DFT results

Q: What does r2SCAN give for CdHg4S5 (#82) (remark: doubtful)?
A: The formation energy per atom is -0.31 eV/atom.

Task: estimate the PBEsol+DMFT result for MnBe5Te6 (#8).
Answer: maximum dynamically screened moment of a d shell in the paramagnetic state 4.798 μB and instantaneous d-shell moment (maximum over sites) 4.820 μB

Q: What does optPBE-vdW give for a (110)-oriented surface of Co2ZnSi (#123) (11.4-Å-thick slab)?
A: The average DOS within approximately ±0.2 eV of the Fermi level is 0.697 states/eV per atom.

Task: estimate the r2SCAN+SOC result for the (11-20) surface of Ta4ZnGaC2 (P-6m2) (4.6 Å film) (remark: doubtful: it includes the strain energy of another functional's geometry).
Answer: surface energy γ 2.68 J/m²

Q: What does PBEsol give for the (110) surface of Sc5GeTe4 (I4/m) (12.9 Å film)?
A: The surface energy γ is 0.60 J/m².

Q: What does r2SCAN give for a (100)-oriented surface of Ag8Ge (#139) (17.2-Å-thick slab)?
A: The average DOS within approximately ±0.2 eV of the Fermi level is 0.287 states/eV per atom.

Task: estimate the r2SCAN result for ZrPd2Ag (#123).
Answer: average DOS within approximately ±0.2 eV of the Fermi level 0.350 states/eV per atom and mean magnitude of the group velocity on the Fermi surface 5.785 10⁵ m/s

Q: What does r2SCAN give for a neutral Al vacancy (site 4 of 4) in LaSc3Al8 (Cm) (36-atom cell, from the pure elements)?
A: The defect formation enthalpy ΔHf is 1.99 eV.

Task: estimate the r2SCAN result for Ag3In4Sn (#156) (remark: doubtful).
Answer: average DOS within approximately ±0.4 eV of the Fermi level 0.357 states/eV per atom

Q: What does vdW-DF-C09 give for an As atom occupying a Sn lattice site in GeSi3C3Sn (#6) (site fraction 1/4) (remark: doubtful: it includes the strain energy of another functional's geometry)?
A: The ΔE_sub is 0.93 eV.

Q: What does PBEsol give for Au5Zn4Al (#123) (remark: doubtful)?
A: The average DOS within approximately ±0.4 eV of the Fermi level is 0.223 states/eV per atom.

Q: What does r2SCAN give for Fe11Si5 (Pm-3m)?
A: The average DOS within approximately ±0.4 eV of the Fermi level is 0.720 states/eV per atom, the DOS spin polarization near EF is -10.92 % and the largest local magnetic moment (spin contribution) is 2.828 μB.

Q: What does PBEsol give for a neutral C vacancy (next to 6 Ti) in Ti3MoC4 (#166) (32-atom supercell, referenced to the pure elements)?
A: The defect formation enthalpy ΔHf is 0.93 eV.

Task: estimate the HSE06 result for HfTaN (#129).
Answer: average DOS within approximately ±0.4 eV of the Fermi level 0.334 states/eV per atom

Task: estimate the r2SCAN result for the (100) surface of Cd3SnSe4 (I-42m) (9.4 Å film).
Answer: computed Eg (direct) 0.173 eV

Task: estimate the SG4 result for Bi4Te3 (#12).
Answer: V/N 33.3 A^3/atom
Experiment gives Bi4Te3 (R-3m) a volume of 34.22 Å³/atom (diffraction).

Task: estimate the r2SCAN result for Rh2NiAl3 (#10) (remark: doubtful: the cells may differ in a second way, such as a distortion that only some of them made, so their differences needn't come from the stated change).
Answer: average DOS within approximately ±0.4 eV of the Fermi level 0.357 states/eV per atom

Task: estimate the PBEsol+DMFT result for a W atom occupying a Ni lattice site in Co3Ni (#194) (site fraction 1/6).
Answer: maximum dynamically screened moment of a d shell in the paramagnetic state 0.826 μB and instantaneous d-shell moment (maximum over sites) 1.619 μB

Q: What does PET-OMat-S (machine-learned potential) give for Ba2CrO3F (#129)?
A: The V/N is 16.3 A^3/atom.

Q: What does MACE-MPA-0 (machine-learned potential) give for Na4CuAgCl6 (#65) (remark: doubtful: the cell and its end members may not have kept one structure)?
A: The mixing enthalpy with respect to I4/mmm Na2AgCl3 and I4/mmm Na2CuCl3 is -1.572 meV/atom.

Task: estimate the TASK result for an I atom occupying a Se lattice site (site 6 of 6) in W2Se3Te (#1) (site fraction 1/12).
Answer: computed maximum gap around the Fermi energy 0.941 eV and computed energy separation between the highest filled and lowest empty states 0.000 eV

Q: What does r2SCAN+rVV10 give for a neutral Ge vacancy (site 1 of 2) in MgZnGe3O8 (#8) (26-atom supercell, referenced to the pure elements)?
A: The defect formation enthalpy ΔHf is 10.52 eV.

Q: What does PBEsol give for a (11-20)-oriented surface of FeCo7 (#187) (4.9-Å-thick slab)?
A: The average DOS within approximately ±0.2 eV of the Fermi level is 1.227 states/eV per atom, the DOS spin polarization near EF is -67.87 % and the largest local magnetic moment (spin contribution) is 2.916 μB.

Task: estimate the PBEsol result for a neutral Se vacancy (site 2 of 2) in Bi3AsSe2 (#15) (cell size N_atoms = 36).
Answer: average DOS within approximately ±0.4 eV of the Fermi level 0.409 states/eV per atom